Computed values

rev-vdW-DF2 predicts that ordered In₀.₅Ga₀.₅S in I4/mcm has a density of 4.48 g/cc. r²SCAN+U gives LiMnBr₃ in R3̄ a hole effective mass in the lightest direction of 2.89 m_e and a vertical energy spacing from the valence band edge to the next band below of 0.27 eV. r²SCAN, for the best-conducting or the mean polarisation predicts that NiPS in P2₁3 has a lowest plasmon energy (best-conducting or mean polarization) of 22.16 eV. r2SCAN predicts that Ga₆S₇ in P3m1 has a r2SCAN high-frequency relative permittivity of 5.66. r2SCAN predicts that LaNbO₄ in P2₁/c has a density of 5.95 g/cc, a signed distance to the hull of all other phases (positive above) of 27 meV per atom and a cohesive energy per atom of 7.02 eV atom⁻¹. In experiments on LaNbO4 (monoclinic, C2/c), the density is 5.906 g/cm³ (powder, X-ray density, XRD unit cell). r²SCAN+rVV10 gives TlSbS₂ in C2/c a volume per atom of 27.2 Å3/atom. Experiment gives TlSbS2 (P-1) a volume of 26.66 Å³/atom (diffraction). r²SCAN+rVV10 gives Ti₃SnC in Pm3̄m a net magnetization of 0.00 μB/atom. r2SCAN gives Sr₂CoSeO₆ in Fm3̄m a m_e* of 0.34 m_e. HSE06+D3 gives TlGaNH in P3m1 (no spin) a formation enthalpy of -0.12 eV atom⁻¹. r2SCAN gives CsScO₂ in P6₃/mmc a density of 5.40 g/cc, a signed distance to the hull of all other phases (positive above) of 118 meV per atom and a cohesive energy per atom of 5.40 eV atom⁻¹. HSE06 predicts that K2PtS2 in Immm has a calculated lowest direct bandgap of 3.05 eV. r²SCAN+rVV10 predicts that Na₂PdAs₂ in Cmcm has a net magnetization of 0.00 μB/atom. r2SCAN predicts that Na₂MgSiO₄ in Pna2₁ has a net magnetization of 0.00 μB/atom. r²SCAN+rVV10 gives Zn₃F₇ in Pmmm a density of 4.18 g/cc, a signed distance to the hull of all other phases (positive above) of 90 meV per atom, a cohesive energy per atom of 3.40 eV atom⁻¹ and a N(E_F) of 0.30 per eV per atom. r2SCAN gives Li₂TcN₃ in C2/m a net magnetization of 0.00 μB/atom. r²SCAN+rVV10 with independent particles and HSE06's gap, at long wavelengths predicts that LiAlGe₂As₄ in I4̄ has a Δn(ω→0) in the IPA of 0.051 and a zero-frequency IPA refractive index n(0) of 3.23.